Computed values

crystal & symmetry & system & theory & result & measured \\
\hline
W$_3$MoS$_8$ & #187 & - & BSE on r²SCAN & linear dichroism of the S K edge 0.36 Mb; depth of the S K edge's first peak under the conduction band by the Bethe-Salpeter equation 0.0 eV & - \\
V$_2$P & #62 & - & r2SCAN meta-GGA & volume 13 Å³ per atom & - \\
LiAu$_2$Ga$_2$ & #164 & - & G₀W₀@r²SCAN & lifetime of electrons at 2 eV by G0W0 14.1 fs; inelastic mean free path of electrons at 2 eV by G0W0 12.7 nm; inelastic mean free path of electrons at 5 eV by G0W0 2.7 nm; lifetime of holes at 2 eV by G0W0 9.0 fs; inelastic mean free path of holes at 2 eV by G0W0 8.6 nm & - \\
HfSnO$_4$ & #13 & - & HSE06 hybrid DFT & calculated band gap 5.3 eV & - \\
LuSc(BO3)2 & R-3 & - & r2SCAN meta-GGA & net magnetic moment 0.0 μB per atom & - \\
orthorhombic Zr$_3$N$_4$ & - & - & r2SCAN meta-GGA & net magnetic moment 0.0 μB per atom & - \\
Zn2Sn2As3N & C2 & (100) surface & r2SCAN meta-GGA & surface energy 0.7 J/m² & - \\
o-SiP & - & - & TASK & calculated excess of the least direct gap over the band gap in TASK 0.11 eV & - \\
BiInTe & #62 & - & HSEsol & formation energy -0.3 eV per atom & - \\
FeNbTe$_3$ & #11 & (100) face & r²SCAN+rVV10 & surface energy 0.2 J/m² & - \\
rock-salt AlN & - & - & r2SCAN meta-GGA & volume 8 Å³ per atom & AlN (P63mc): volume = 10.43 Å³/atom (diffraction) \\
TiAs$_2$ & #58 & - & r2SCAN meta-GGA & formation energy -0.7 eV per atom & - \\
SrV$_4$O$_9$ & #85 & - & Boltzmann equation in the hybrid HSE06 & share of the lattice thermal conductivity that is tunnelling between modes at 300 K by the Boltzmann equation in HSE06 6.17 %; mean width of the phonons, as a share of their frequency, at 300 K by the Boltzmann equation in HSE06 1.39 % & - \\
MgMnFe & #38 & - & r²SCAN+DMFT at 600 K with a fixed double counting, paramagnetic, from the conductivity under 0.5 eV & plasma energy of the conductivity under 0.5 eV by DMFT 4.08 eV & - \\
CuIn$_5$Te$_8$ & #81 & - & MPB, on r²SCAN+rVV10 with the gap of HSE06 & shortest wavelength at which a waveguide's dispersion is anomalous 1391 nm & - \\
defect chalcopyrite HgAl$_2$S$_4$ & - & - & HSE06 with spin-orbit coupling where it matters, at 300 K & density-of-states mass of the holes in HSE06 5.73 mₑ & - \\
Y4Ti3O12 & P1 & - & r2SCAN meta-GGA & net magnetic moment 0.0 μB per atom & - \\
Y$_4$ZrN$_5$ & #139 & (001) face & r2SCAN meta-GGA & surface energy 1.1 J/m² & - \\
Cd$_3$Ti$_2$O$_7$ & #36 & temperature: 300, mass of: Cd, mass: 40.0 & Boltzmann equation in r²SCAN, with Cd's mass set to 40 & mean lattice thermal conductivity at 300 K by the Boltzmann equation in r2SCAN, with one element's mass changed 3.07 W/(m K); lattice thermal conductivity in its best direction at 300 K by the Boltzmann equation in r2SCAN, with one element's mass changed 3.20 W/(m K); lattice thermal conductivity in its worst direction at 300 K by the Boltzmann equation in r2SCAN, with one element's mass changed 2.94 W/(m K); ratio of the best direction's lattice thermal conductivity to the worst's at 300 K by the Boltzmann equation in r2SCAN, with one element's mass changed 1.09; mean lattice thermal conductivity with one isotope of each element at 300 K by the Boltzmann equation in r2SCAN, with one element's mass changed 3.08 W/(m K); mean width of the phonons, as a share of their frequency, at 300 K by the Boltzmann equation in r2SCAN, with one element's mass changed 4.22 % & - \\
SbS2 & C2/m & (31-2) surface & r²SCAN+rVV10 & surface energy 0.4 J/m² & - \\
YAlSe$_3$ & #14 & - & HSE06 hybrid DFT & calculated least direct gap 2.69 eV; calculated band gap with spin-orbit coupling 2.61 eV; density 4.23 g/cm³; energy above competing phases 59 meV/atom & - \\
Nb$_3$N$_2$ & #167 & - & HSE06 hybrid DFT & volume 12 Å³ per atom & - \\
Bi$_3$InSe$_6$ & #160 & - & rev-vdW-DF2 & volume 28 Å³ per atom & - \\
Gd$_2$Ti$_2$O$_5$Te$_2$ & #139 & - & Boltzmann equation in r²SCAN+rVV10 & mean width of the phonons, as a share of their frequency, at 300 K by the Boltzmann equation in r2SCAN 2.94 % & - \\